Simulation summary

silver indium ditelluride (space group I4̄2d, #122) / r²SCAN / V/N: 34.0 Å3/atom [experiment: volume = 33.02 Å³/atom (diffraction)]
SnKI₂Br (space group Amm2, #38) / r²SCAN / V/N: 46.3 Å3/atom
SnTiSi₂O₈ (space group Pmmn, #59) / GGA-PBE / V/N: 9.8 Å3/atom
cesium rubidium manganese hydride (CsRbMnH₆) (space group F4̄3m, #216) / GGA-PBE / V/N: 19.1 Å3/atom
tungsten molybdenum oxide (W₂MoO₉) (space group P4/mmm, #123) / RPBE / V/N: 14.2 Å3/atom
intermetallic FeCo₂PdNi₄ (space group P4̄m2, #115) / GGA-PBEsol / V/N: 11.1 Å3/atom
aluminum monophosphide (space group P6₃/mmc, #194) / r2SCAN+rVV10 / V/N: 25.9 Å3/atom
dysprosium nickel silicide (DyNi₂Si₂) (space group I4/mmm, #139) / GGA-PBEsol / V/N: 14.5 Å3/atom